DFT results

1. CdI<sub>2</sub>, two-dimensional structure: BLYP ΔE<sub>f</sub> -0.64 eV atom⁻¹
2. Po2As2Se [R-3m]: PET-MAD-S 1.6+D3(BJ) (machine-learned potential) shear modulus (VRH average) 18.92 GPa, aggregate Young's modulus Y (VRH) 49.15 GPa, elastic constant C<sub>11</sub> 71.47 GPa, elastic constant C<sub>12</sub> 24.53 GPa, elastic constant C<sub>13</sub> 30.86 GPa, elastic constant C<sub>33</sub> 53.18 GPa
3. BaRuGeO6 [P312]: GGA-PBEsol density of states N(E) averaged over approximately E<sub>F</sub> ± 0.2 eV 0.584 states/eV per atom, DOS spin polarization near E<sub>F</sub> 45.27 %, largest single-site spin moment (m<sub>max</sub>) 0.717 Bohr magnetons
4. orthorhombic Ge<sub>2</sub>Ta [Pnma]: GGA-PBEsol average volume per atom 16.6 Å^3/atom; vs measured: Ge2Ta (P6222): volume 15.79 Å³/atom (diffraction)
5. anatase TiO2 [I41/amd]: DD-RSH-CAM calculated direct band gap 4.950 eV; vs measured: smallest direct gap 3.5 eV (anatase)
6. monoclinic F<sub>2</sub>H<sub>18</sub>N<sub>2</sub>PdSn<sub>6</sub> [C2/m], at 3 GPa: r2SCAN+rVV10 longest Sn bond length in the first coordination shell 1.712 Å, relative volume variation -21.09 %
7. monoclinic CrH<sub>6</sub>Na<sub>3</sub> [C2/m], -1.5% biaxial strain in the (001) plane, other dimensions held: HSE06 magnetization M 0.30 μB/atom
8. ZrNbHg6 [Amm2]: GGA-PBEsol density of states N(E) averaged over approximately E<sub>F</sub> ± 0.4 eV 0.637 states/eV per atom